Calculated properties

WMo₂AlC₂ [P6₃/mmc, #194] was studied in r2SCAN, where its volume equals 12 Å³/atom.
When NaBeAs (P63/mmc) is measured, the volume is 18.85 Å³/atom (diffraction). Within r2SCAN, NaBeAs [P4/nmm, #129] is found to have a volume of 17 Å³/atom.
SrMg5 [P6/mmm] was studied in HISS, where its volume equals 28 Å³/atom.
InGa₃P₄ [R3m, #160] was studied in PBEsol, where its volume equals 21 Å³/atom.
KBa₂BiO [P4/mmm, #123] was studied in r2SCAN, where its volume equals 31 Å³/atom.
Within rigid-ion Morse (force field), LiNbO3-type ZnTiO₃ (+0.8% axial strain in the [11̄00] direction) is found to have a volume of 10 Å³/atom.
Within HSE06, YCu₃P₂ [P3̄m1, #164] is found to have a volume of 15 Å³/atom.
Experiment gives RbAuSe2O8 (C2/m) a volume of 15.55 Å³/atom (diffraction). RbAuSe2O8 [P-1] was studied in PBEsol, where its volume equals 17 Å³/atom.
In experiments on NiGe (Pnma), the volume is 13.40 Å³/atom (diffraction). NiGe [P2₁3, #198] was studied in r2SCAN+SOC, where its volume equals 13 Å³/atom.
Ta2CrIr [P4/mmm] (at 8 GPa) was studied in HSE06, where its volume equals 15 Å³/atom.
Within PBEsol+D3(BJ), SrAlF₆ [Fm3̄m, #225] is found to have a volume of 18 Å³/atom.
NbAsS [Immm] was studied in r2SCAN, where its volume equals 18 Å³/atom.
ullmannite-type IrBiS was studied in LDA, where its volume equals 19 Å³/atom.
ZrWN [Imma, #74] was studied in LDA, where its volume equals 13 Å³/atom.
Within SOGGA, Nb6NiGa [Pm-3] is found to have a volume of 16 Å³/atom.
Within HISS, Mg₃Zr₂ [R3̄m, #166] is found to have a volume of 24 Å³/atom.